Computed values

hexagonal Na3P (P63/mmc) | r²SCANh | computed band gap Eg: 1.38 eV
rhombohedral Sc2CuN (R-3m, #166) | r²SCAN | computed band gap Eg: 0.00 eV
RuRhIrZnGa2Ge2 (Pnn2) | r²SCAN | computed band gap Eg: 0.00 eV
Li2MgSc4Ge2Si6O24 (P-1) | PBE0 | computed band gap Eg: 7.10 eV
monoclinic AgCdGaTe3 (Cm, #8) | HSE06 | computed band gap Eg: 0.75 eV
orthorhombic perovskite BiInO3 (Pna21, #33) | HSE06 | computed band gap Eg: 4.18 eV
monoclinic LiNiO2 (P21/c, #14) | r²SCAN+U | computed band gap Eg: 0.25 eV; vs experiment: LiNiO2 (R-3m): band gap 0.4 eV (powder)
monoclinic ZnAlSiAsTe3 (Cm, #8) | HSE06 | computed band gap Eg: 0.50 eV
monoclinic SrCd3O4 (P2/c, #13) | HSE06 | computed band gap Eg: 2.03 eV
orthorhombic SrNb3O8 (Amm2, #38) | r²SCAN | computed band gap Eg: 0.00 eV
rhombohedral Ge2Te5 (R-3m, #166) | optB86b-vdW | computed band gap Eg: 0.00 eV
monoclinic RbTlCdTe3 (Cc, #9) | HSE06 | computed band gap Eg: 1.35 eV